HSE predicts that LiBiF4 (I41/a) has a theoretical band gap of 6.27 eV. r2SCAN+rVV10 predicts that Na3As-type Li3P has a theoretical band gap of 1.05 eV. r²SCAN predicts that HfZrNi2 (Amm2) has a theoretical band gap of 0.00 eV. HSE predicts that LiErS2 (P63mc) (remark: 4f levels left out) has a theoretical band gap of 3.00 eV. HSE predicts that BaCa(CO3)2 (P21/m) has a theoretical band gap of 6.72 eV. r²SCAN gives Ta4CoAs (I422) a theoretical band gap of 0.00 eV. r2SCAN+rVV10 predicts that La2HfN2Se2 (I4/mmm) has a theoretical band gap of 1.15 eV. HSE predicts that zircon (ZrSiO4) has a theoretical band gap of 6.45 eV. When it is measured, the band gap is 7.1 eV (estimate from synchrotron-excited luminescence spectra). r2SCAN+U predicts that FeOF (P4/mbm) has a theoretical band gap of 2.60 eV. GGA-PBE predicts that quartz-type GeO2 has a theoretical band gap of 3.22 eV. When it is measured, the band gap is 6.6 eV (hexagonal, quartz type). r²SCAN predicts that PaGa2 (I41/amd) has a theoretical band gap of 0.00 eV. DD-r2SCANH with spin-orbit coupling gives YAcPdSe2S (Cmcm) a theoretical band gap of 1.32 eV. r²SCAN predicts that SnGe8Si (I-4m2) (no spin) has a theoretical band gap of 0.28 eV. r2SCAN+rVV10 gives Ba2SbCl (P21/c) a theoretical band gap of 1.53 eV. HSE predicts that Li3B2O4F (P21) has a theoretical band gap of 7.28 eV. HSE06+D3 gives BaBeHBr3 (P21/c) a theoretical band gap of 5.21 eV.